{"compound": "CuAlO2", "space_group": "I-42d, No. 122", "experiment": "CuAlO2 (R-3m): volume 10.04 Å³/atom (diffraction)", "method": "HSE06 hybrid DFT", "cell volume per atom [Å3/atom]": 11.0}
{"compound": "BaPbF6", "space_group": "R-3, No. 148", "method": "PET-MAD-S 1.6 (machine-learned potential)", "c44 [GPa]": 14.66, "Poisson's ratio from the Hill-averaged bulk and shear moduli": 0.267, "longitudinal sound speed in the polycrystalline material [km s⁻¹]": 3.398, "transverse acoustic velocity v_T in polycrystalline form [km s⁻¹]": 1.915, "θ_D from elastic constants [K]": 256.8}
{"compound": "Rb2HfBrI5", "space_group": "I4mm, No. 107", "method": "DD-r2SCANH+SOC", "calculated direct band gap [eV]": 3.839}
{"compound": "epsilon-Ti2N", "space_group": "P42/mnm", "system": "-1.5% uniaxial strain along [110]", "method": "BLYP", "DOS within ~0.2 eV of E_F [states/eV per atom]": 0.504}
{"compound": "Cd2PdPtH8", "space_group": "C2/m, No. 12", "method": "PET-MAD-S 1.6 (machine-learned potential)", "cell volume per atom [Å3/atom]": 10.1}
{"compound": "Y3Sc3CuSi2", "space_group": "P-62m, No. 189", "method": "HSE12", "calculated bandgap energy [eV]": 0.00}
{"compound": "PbSnO3", "space_group": "R-3, No. 148", "system": "at p = 3 GPa", "experiment": "PbSnO3 (Fd-3m) at ambient pressure: band gap 2.8 eV (powder, UV-vis diffuse reflectance)", "method": "DFT-LDA", "calculated bandgap energy [eV]": 2.69}
{"compound": "ReGa", "space_group": "P2_13, No. 198", "method": "PET-OMat-S (machine-learned potential)", "enthalpy of formation [eV atom⁻¹]": 0.19}
{"compound": "Pd3PtAg2S6", "space_group": "P-3m1", "method": "r2SCAN meta-GGA", "calculated bandgap energy [eV]": 0.70}
{"compound": "LiAlS2", "space_group": "I-42d, No. 122", "method": "TASK", "electron band mass [m0]": 0.43}
{"compound": "MgLa2SnO6", "space_group": "R-3", "system": "+2.4% uniaxial strain along [0001]", "method": "r2SCAN+D3(BJ)-ATM", "cell volume per atom [Å3/atom]": 13.0}
{"compound": "Ca3CdO4", "space_group": "Cmmm", "method": "MACE-MPA-0 (machine-learned potential)", "enthalpy of formation [eV atom⁻¹]": -2.63}